With HISS, we obtain for monoclinic Mg2Cd4S3Se3 [Cm, #8] (with the lattice vectors of Mg2Pb4S3Se3) a theoretical bandgap of 1.81 eV.
Calculations on Cu2ZnSnS4 [I-42m] with r2SCANh+SOC yield a theoretical bandgap of 0.98 eV.
Calculations on rhombohedral CdZn6Te7 [R3m, #160] with GAM yield a theoretical bandgap of 1.08 eV.
Calculations on monoclinic Zr2Co2NiIr [C2/m, #12] with HSE06 yield a theoretical bandgap of 0.00 eV.
With B3PW91, we obtain for alpha-BeO (-0.75% uniaxial strain parallel to [0001]) a theoretical bandgap of 9.87 eV. In the lab, unstrained BeO (wurtzite, P63mc) shows a band gap of 10.6 eV.
Calculations on tetragonal CdAg2SnTe4 [I-42m, #121] (with the lattice vectors of CuAg2SnTe4) with HSE06 yield a theoretical bandgap of 0.73 eV.
Calculations on PbHgS2 [P-3m1] with PBEsol yield a theoretical bandgap of 0.00 eV.
Calculations on cubic SiF4 [I-43m, #217] with HSE06+D3 yield a theoretical bandgap of 10.25 eV.
Calculations on rhombohedral Sc6TeO12 [R-3, #148] with HISS yield a theoretical bandgap of 6.75 eV.
With EV93, we obtain for tetragonal CdGeP2 [P-4m2, #115] (with the lattice vectors of ZnGeP2) a theoretical bandgap of 0.33 eV. In experiments on unstrained CdGeP2 (chalcopyrite, I-42d), the band gap is 1.72 eV (298 K, direct).
With HSE06, we obtain for orthorhombic CaNiGa2 [Cmcm, #63] a theoretical bandgap of 0.00 eV.
Calculations on rhombohedral NiB4 [R-3m, #166] (biaxially strained by +1% in the (0001) plane) with HSE06 yield a theoretical bandgap of 0.00 eV.